PET-OMAD-S (machine-learned potential) run on BaScAgS2Se in Cmcm, at 3 GPa finished: V/N = 22 Å³ per atom
HSE run on YAl3O6 in R3, +2.25% uniaxial strain along [0001] finished: V/N = 10 Å³ per atom
GGA-PBEsol run on ZnSnF6 in R-3 finished: V/N = 14 Å³ per atom [experimental value: volume 13.55 Å³/atom (diffraction)]
HISS run on MoPt3 in Pmmn finished: V/N = 15 Å³ per atom
Stillinger-Weber (force field) run on Hg3Zn2Te5 in I-4m2 finished: V/N = 31 Å³ per atom
HISS run on TiSe in P63/mmc finished: V/N = 16 Å³ per atom [experimental value: volume 17.06 Å³/atom (diffraction)]
PET-OMAD-S (machine-learned potential) run on Ti2NbAl5 in Pmmm finished: V/N = 16 Å³ per atom
r²SCAN run on BaAuGa2Al in I-4m2 finished: V/N = 22 Å³ per atom
HSEsol+SOC run on La2PdZnAs2O2 in P-4m2 finished: V/N = 18 Å³ per atom
r²SCAN run on ordered Zr0.75Ti0.25S2 in R-3m finished: V/N = 23 Å³ per atom
HSE run on ordered Sc0.25Al0.75N in Amm2 finished: V/N = 12 Å³ per atom
r²SCAN run on LaCuO3 in Ama2 finished: V/N = 14 Å³ per atom [experimental value: LaCuO3 (P4/mmm): volume 11.59 Å³/atom (diffraction)]
HSE run on ordered Ta0.5Nb0.5Co3 in Fm-3m finished: V/N = 12 Å³ per atom
r2SCAN+D3(BJ) run on ScSiTe3 in P-31m finished: V/N = 30 Å³ per atom
SevenNet-l3i5 (machine-learned potential) run on Ti2RhPtGa2 in P-6m2, +2.4% biaxial strain in the (0001) plane finished: V/N = 16 Å³ per atom
PBE0-1/3+SOC run on HfTi2Pt4As4 in I-42m finished: V/N = 19 Å³ per atom